Calculated properties

Crystal & Space group & Functional & Result & measured \\
\hline
cubic BSb & - & HSEsol & calculated direct gap E$_g$^dir 3.68 eV; calculated band-gap energy (incl. SOC) 1.06 eV; density 6.28 g/cc; energy above the lowest-energy combination of other phases 297 meV per atom & - \\
YbCuO$_2$ & R$\bar{3}$m & r²SCAN+U & calculated direct gap E$_g$^dir 0.42 eV & - \\
AuO2 & Pnnm & r²SCAN & calculated direct gap E$_g$^dir 0.86 eV & - \\
LuHf3NiIr3Bi4 & R3m & r²SCAN+rVV10 & calculated direct gap E$_g$^dir 0.08 eV & - \\
ZnGeAs2 & Pna21 & HSE & calculated direct gap E$_g$^dir 1.05 eV; density 5.24 g/cc; energy above the lowest-energy combination of other phases 10 meV per atom & ZnGeAs2 (I-42d): band gap = 1.15 eV; ZnGeAs2 (chalcopyrite, I-42d): density = 5.32 g/cm³ \\
Li2TaNbRh2In2 & I-42d & HSEsol & calculated direct gap E$_g$^dir 1.32 eV; density 9.92 g/cc; energy above the lowest-energy combination of other phases 11 meV per atom & - \\
spinel Sn3N4 & Fd-3m & HSE & calculated direct gap E$_g$^dir 1.64 eV & band gap = 1.6 eV (γ, spinel, direct, approximate) \\
KMo$_2$O$_4$ & P$\bar{1}$ & HSE & calculated direct gap E$_g$^dir 0.84 eV; density 5.20 g/cc; energy above the lowest-energy combination of other phases -11 meV per atom & - \\
InSiPS & P6$_3$mc & r²SCAN+rVV10 & calculated direct gap E$_g$^dir 1.69 eV & - \\
Al$_2$HfO$_5$ & Cmcm & HSE & calculated direct gap E$_g$^dir 6.82 eV & - \\
Cs$_2$WO$_3$S & P$\bar{3}$ & HSE & calculated direct gap E$_g$^dir 4.47 eV; calculated band-gap energy (incl. SOC) 4.37 eV & - \\
MgTe$_2$ & Pnnm & HSE & calculated direct gap E$_g$^dir 1.41 eV & - \\
KInSb4 & Pnma & HSE & calculated direct gap E$_g$^dir 0.73 eV & - \\
SrCaSn$_2$O$_6$ & Pmc2$_1$ & HSE & calculated direct gap E$_g$^dir 3.97 eV; density 5.99 g/cc; energy above the lowest-energy combination of other phases 11 meV per atom & - \\
CaO & P6$_3$/mmc & HSE & calculated direct gap E$_g$^dir 4.57 eV; density 2.84 g/cc; energy above the lowest-energy combination of other phases 80 meV per atom & CaO (Fm-3m): density = 3.32 g/cm³ (theoretical density); CaO (NaCl type, Fm-3m): smallest direct gap = 6.88 eV (single crystal, 2 K, direct gap at X point) \\
zinc-blende GaAs & F-43m & HSE & calculated direct gap E$_g$^dir 1.45 eV & band gap = 1.42 eV (zincblende, 300 K, spectroscopic ellipsometry) \\